Calculated properties

r2SCAN gives Cu3Ag4 (space group R-3m) a density of 9.85 g/cm³, an energy above competing phases of 99 meV/atom and a states at Fermi level of 0.27 per eV per atom. HSE06 gives Sr₂GeS₄ (space group P2₁/m, no. 11) a calculated least direct gap of 3.50 eV and a calculated band gap with spin-orbit coupling of 3.44 eV. r2SCAN predicts that the (121) perovskite LuGaO₃ surface has an adsorption energy of whole H2O in r2SCAN of -1.11 eV. r2SCAN gives Na₂HoMoO₄(PO₄) (space group Ibca, no. 73) a volume of 14.2 Å³ per atom. py-sc-fermi, on r2SCAN's energies with HSE06's band edges predicts that BaMgO₂ (space group P3₁21, no. 152) (remark: for the dopant alone) has a Fermi level at 700 K, above the valence-band top of 2.08 eV and a log10 of the free holes per cm³ at 700 K of 6.7. r2SCAN gives the (010) Sc₂WRu₃ surface (space group Cmmm, no. 65) a surface energy of 1.98 J/m². HSE06 predicts that rock-salt CaSe has a calculated least direct gap of 4.03 eV. In experiments on CaSe (Fm-3m), the smallest direct gap is 4.9 eV (NaCl structure, 2 K, at X). an estimate of Ce³⁺'s light (r2SCAN+U ΔSCF and a learned potential's force constants) gives CsSrI₃ (space group Cmcm, no. 63) an estimated Stokes shift of Ce³⁺ of 0.11 eV and an estimated width of each of Ce³⁺'s two emission bands at 300 K of 125 meV. r2SCANh gives CoPt15Se16 (space group Fmmm) a net moment of 0.03 μB per atom. r2SCAN+rVV10 predicts that the (101̄0) InAlSe₃ surface (space group P6₁, no. 169) has a surface energy of 0.54 J/m². HSE06 predicts that Bi₂MgTe₄ (space group R3̄m, no. 166) has a calculated band gap of 0.98 eV. r2SCAN+U gives Cu₃Co₉O₁₆ (space group C222, no. 21) a largest atomic moment of 2.45 μB, a magnetisation of 0.00 T and a lead of parallel spins over the best other order of -9 meV per magnetic atom. LDA gives the (0001) surface of C40 NbSi2 (space group P6222) a surface energy of 2.60 J/m². HSE06 gives Sc₄AuS₂ (space group Cmcm, no. 63) a calculated band gap of 0.00 eV. the study of doping limits (r2SCAN, against HSE06's band edges) gives Cu₂WO₄ (space group P1̄, no. 2) a n-type doping limit below the conduction-band bottom of 1.07 eV and a p-type doping limit above the valence-band top of 0.05 eV. r2SCAN gives the (021) Y₂Cu₃Ga₅ surface (space group Ibam, no. 72) a surface energy of 1.39 J/m². HSE06 gives CaGd₂Te₄ (space group P2/m, no. 10) a calculated band gap of 1.22 eV. r2SCANh gives PbHg₁₅Cd₁₆O₃₂ (space group C2/m, no. 12) an energy of formation of -0.83 eV per atom. r2SCAN gives Ga₂Te₃ (space group Cc, no. 9) an energy of formation of -0.40 eV per atom. Experiment gives Ga2Te3 (α, F-43m) a formation enthalpy of -239 kJ/mol, or -0.495 eV/atom. r2SCAN gives the (411) surface of SrCu9Si2 (space group I41/amd) a surface energy of 1.44 J/m². HSE06, as a correction to r2SCAN+U+rVV10 predicts that the (110) trirutile NiSb₂O₆ surface has an ionisation energy by HSE06 of 9.12 eV and an electron affinity by HSE06 at the most stable face of 6.23 eV. the study of a defect in HSE06 (on r2SCAN's structures) gives a F-for-O substitution in CsNb₃O₈ (space group P2₁/m, no. 11) a defect's deepest level by HSE06, from the nearer band edge of 0.70 eV and a dopant donor level below the conduction-band bottom, by HSE06 of 0.70 eV. r2SCAN predicts that ScTi2Al5 (space group I4/mmm) has an energy of formation of -0.46 eV per atom. HSE06 predicts that Nd₃AgSiS₇ (space group P6₃, no. 173) has a density of 4.98 g/cm³ and an energy above competing phases of -22 meV/atom. r2SCAN gives BaMnB₂O₅ (space group P2₁/c, no. 14) a volume of 12.9 Å³ per atom. r2SCAN predicts that the (331) B32 NaIn surface has a surface energy of 0.44 J/m². r2SCAN+rVV10 predicts that Hg₈Cd₇WTe₈S₈ (space group P1, no. 1) has a density of 6.72 g/cm³, an energy above competing phases of 194 meV/atom and a cohesive energy of 2.42 eV/atom. r2SCAN predicts that CdAlSbS (space group Pna2₁, no. 33) has a net moment of 0.00 μB per atom. LDA predicts that AuCd-type MoIr has a volume of 14.3 Å³ per atom. In the lab, MoIr (Pmma) shows a volume of 14.64 Å³/atom (diffraction). RPBE gives half-Heusler MgCuSn (remark: −1.20 eV on another face) an adsorption energy of S by RPBE of -1.83 eV. a learned potential, in random cells that it relaxed and DFT didn't gives Ba₃SrNb₂O₉ (space group P6₃/m, no. 176) (pair: Ba Sr) an ordering energy by a learned potential, in cells that it relaxed and DFT didn't of 34 meV per atom. r2SCAN predicts that HfZrZnN (space group Cmcm, no. 63) has a volume of 15.3 Å³ per atom.